Simulation summary

Ti$_{5}$O$_{8}$ (F$\bar{4}$3m) by DFT-r2SCAN → volume 12 Å³ per atom
MnNi$_{3}$Be$_{4}$ (R$\bar{3}$m) by r²SCAN+rVV10 → volume 9 Å³ per atom
SmOF (P6$_{3}$mc) by vdW-DF-cx → volume 13 Å³ per atom
RbCaH3 (Pm-3m) by DFT-r2SCAN → volume 18 Å³ per atom [measured: volume = 18.80 Å³/atom (diffraction)]